DFT results

According to DFT (PBEsol), InAl5PAs5 (Pmm2) (at 2 GPa) has a computed lowest direct band-gap energy E_dir of 1.230 eV.
At the DD-r2SCANH level, monoclinic NaLiAu₂Pb₂Te₄ (P2) (-3% uniaxial strain along [100]) shows a computed lowest direct band-gap energy E_dir of 2.086 eV.
At the r2SCAN0 level, monoclinic Ge₂BiGaTe₅ (Cm) (on the lattice of Ge2BiSbTe5) shows a computed lowest direct band-gap energy E_dir of 1.564 eV.
At the HSE06 hybrid DFT level, cinnabar-type HgSe (P3₂21) shows a computed lowest direct band-gap energy E_dir of 1.296 eV. When HgSe (F-43m) is measured, the band gap is 0.0 eV (zero-gap material).
At the HSE06 hybrid DFT level, trigonal MgSb₂O₆ (P-31m) shows a computed lowest direct band-gap energy E_dir of 4.469 eV. In the lab, MgSb2O6 (P42/mnm) shows a band gap of 4.05 eV (powder, UV-vis diffuse reflectance).
According to MVS, tetragonal LuCu₂GaS₄ (I-4) has a computed lowest direct band-gap energy E_dir of 2.087 eV.
According to r2SCAN0, monoclinic InAlSTe (Pm) has a computed lowest direct band-gap energy E_dir of 2.787 eV.
At the r2SCAN meta-GGA level, orthorhombic AlBN₂ (Pmn2₁) (+3% biaxial strain in the (100) plane, other dimensions held) shows a computed lowest direct band-gap energy E_dir of 5.097 eV.
According to DFT-LDA, O1-NiO₂ (P-3m1) (+2.4% shear strain between [1-100] and [0001]) (remark: doubtful: it relaxed to a cell whose proportions differ from the given one's by over 8%) has a computed lowest direct band-gap energy E_dir of 0.864 eV.
According to r2SCANh, cubic ScAuGe (F-43m) (+0.8% uniaxial strain along [111]) has a computed lowest direct band-gap energy E_dir of 1.294 eV.
At the DFT (PBEsol) level, Mg5SSe4 (Immm) (+3.6% uniaxial strain along [010]) shows a computed lowest direct band-gap energy E_dir of 1.929 eV.
At the HSE06 hybrid DFT level, Na2SeI4 (I4/mmm) shows a computed lowest direct band-gap energy E_dir of 2.407 eV, a hole effective mass (harmonic mean over directions) of 1.417 m_0, an elastic stiffness constant C11 of 36.06 GPa, an elastic stiffness constant C12 of 4.44 GPa, an elastic stiffness constant C13 of 1.02 GPa and an elastic stiffness constant C33 of 22.95 GPa.
According to r2SCAN+D3(BJ), monoclinic NS (P2₁/c) (remark: doubtful: a label or description may not fit the structure that was computed) has a computed lowest direct band-gap energy E_dir of 2.770 eV.
At the HSE06 hybrid DFT level, TlSbF4 (C2) (on the lattice of TlAsF4) shows a computed lowest direct band-gap energy E_dir of 4.868 eV.
According to DFT (PBEsol), LuNbO4 (P21/c) has a computed lowest direct band-gap energy E_dir of 2.152 eV.
At the SCAN level, rhombohedral In₂GaAlP₄ (R3m) shows a computed lowest direct band-gap energy E_dir of 1.227 eV.
According to r2SCAN+D3(BJ), Hf2Ti2SSe7 (P3m1) (remark: doubtful: the gap is so narrow that the bands may be crossed or inverted) has a computed lowest direct band-gap energy E_dir of 0.310 eV.
At the SCAN+rVV10 level, monoclinic AgZnInS₃ (Cm) shows a computed lowest direct band-gap energy E_dir of 0.846 eV.
At the TASK level, Zr3N4 (R-3m) (-0.8% biaxial strain in the (0001) plane) shows a computed lowest direct band-gap energy E_dir of 1.889 eV. Experimentally, unstrained Zr3N4 (cubic (c-Zr3N4), I-43d) has a band gap of 1.6 eV.
According to HSE06 hybrid DFT, NaCaLuH6 (P-6) (at 2.5 GPa) has a computed lowest direct band-gap energy E_dir of 4.798 eV.
At the DFT-LDA level, rhombohedral GaAlB₃N₅ (R3m) shows a computed lowest direct band-gap energy E_dir of 3.445 eV.
At the HSE06 hybrid DFT level, monoclinic Cs₂TiCl₄Br₂ (C2/m) (on the lattice of Cs2HfCl4Br2) shows a computed lowest direct band-gap energy E_dir of 3.272 eV.
At the HSE06 hybrid DFT level, rhombohedral ordered GaP₀.₅Sb₀.₅ (R3m) shows a computed lowest direct band-gap energy E_dir of 0.188 eV.
According to HSE06 hybrid DFT, hexagonal LiCdAs (P6₃mc) has a computed lowest direct band-gap energy E_dir of 0.444 eV.
At the TPSSh level, Cs2PbO3 (Cmc21) shows a computed lowest direct band-gap energy E_dir of 2.627 eV.
According to revPBE0, tetragonal InAl₂N₃ (I-4m2) (+1% biaxial strain in the (001) plane, other dimensions held) has a computed lowest direct band-gap energy E_dir of 3.565 eV.
According to MS-PBEl, orthorhombic In₃GaAs₂P₂ (Pmm2) has a computed lowest direct band-gap energy E_dir of 0.485 eV.
At the DFT (PBEsol) level, monoclinic InNbO₄ (at 8 GPa) shows a computed lowest direct band-gap energy E_dir of 3.498 eV.
According to DFT (PBEsol), rhombohedral CsNa₂P (R-3m) has a computed lowest direct band-gap energy E_dir of 0.248 eV.
According to r2SCANh, orthorhombic ordered Sn₀.₇₅Ge₀.₂₅O₂ (Pmmm) has a computed lowest direct band-gap energy E_dir of 2.517 eV.
At the r2SCAN meta-GGA level, Ca2AuAs (R3m) shows a computed lowest direct band-gap energy E_dir of 0.701 eV.
At the HSE06 hybrid DFT level, orthorhombic ordered Sr₀.₅Ca₀.₅Cl₂ (Cmmm) shows a computed lowest direct band-gap energy E_dir of 6.611 eV.